Calculated properties

Formula & Space group & System & experimental value & Functional & Remark & Result \\
\hline
InNbO4 & P2/c & - & - & HSE & - & calculated smallest direct gap 4.949 eV \\
SnTiO3 & R-3m & on the lattice of ZnTiO3 & - & HSE & doubtful: a control may not isolate what it is meant to, or may not be quite as described & calculated smallest direct gap 1.376 eV \\
cadmium(II) telluride (CdTe) & R3m, No. 160 & - & CdTe (sphalerite, F-43m): band gap = 1.5 eV (at Γ) & DFT-LDA & - & calculated smallest direct gap 0.685 eV \\
Rb2Ga2SeTe3 & C2, No. 5 & - & - & r2SCAN+D3(BJ)+SOC & - & calculated smallest direct gap 1.776 eV \\
LuSb2O4Cl & P4/mmm, No. 123 & biaxially strained by +2.4% in the (100) plane, cell otherwise fixed & - & LC-ωPBE & - & calculated smallest direct gap 7.066 eV \\
caesium zirconium chloride (Cs2ZrCl6) & P-3m1, No. 164 & +0.5% axial strain in the [1-100] direction & Cs2ZrCl6 (Fm-3m): optical gap = 4.77 eV (nanostructure, UV-visible absorption onset) & GGA-PBEsol & - & calculated smallest direct gap 3.646 eV \\
CaZn3S2Se2 & Amm2, No. 38 & - & - & HSE & - & calculated smallest direct gap 2.202 eV; hole effective mass (harmonic mean over directions) 0.525 m0 \\
HgSc2Se2Te2 & C2, No. 5 & using the HgGa2Se2Te2 cell parameters & - & HSE & - & calculated smallest direct gap 2.142 eV \\
Li2ZnSnSe2Te2 & C2, No. 5 & - & - & HSE & - & calculated smallest direct gap 1.722 eV; hole effective mass (harmonic mean over directions) 0.507 m0 \\
AgZnInS3 & Cm, No. 8 & - & - & HSE & - & calculated smallest direct gap 1.551 eV \\
SrAuSF & P4/nmm, No. 129 & - & - & HSE & - & calculated smallest direct gap 1.333 eV; hole effective mass (harmonic mean over directions) 0.850 m0 \\
Ti2Ge5C7 & R3m, No. 160 & using the Ti2Si5C7 cell parameters & - & HSE & - & calculated smallest direct gap 2.243 eV \\
PbB2SnO6 & R-3 & +1% uniaxial strain along [0001] & - & r2SCAN0+SOC & - & calculated smallest direct gap 6.333 eV \\
SnHfSiGeO7 & P1 & -2.4% uniaxial strain along [001] & - & sX-LDA & - & calculated smallest direct gap 3.855 eV \\
HgB2C8N8 & P-3m1 & +3% biaxial strain in the (0001) plane & - & PBEsol0 & - & calculated smallest direct gap 7.284 eV \\
zinc-blende beryllium selenide & F-43m, No. 216 & biaxially strained by +3% in the (001) plane, cell otherwise fixed & unstrained BeSe (zincblende, F-43m): smallest direct gap = 5.5 eV (direct gap at zone centre) & r²SCAN & - & calculated smallest direct gap 4.460 eV \\